crystal & symmetry & method & heat of formation [eV atom⁻¹] & experiment \\
\hline
monoclinic Ag$_{2}$CdSiTeS$_{3}$ & Cm, #8 & r2SCAN meta-GGA & -0.5 & - \\
2H-MoSe2 & P63/mmc & r2SCAN+rVV10 & -0.8 & formation enthalpy = -234.2 kJ/mol (powder, 298.15 K, fluorine-combustion calorimetry) \\
monoclinic BaSiP$_{2}$ & C2/c, #15 & HSE06 hybrid DFT & -0.8 & - \\
monoclinic Mn$_{3}$Ga$_{2}$O$_{8}$ & C2/m, #12 & r2SCAN meta-GGA & -2.0 & - \\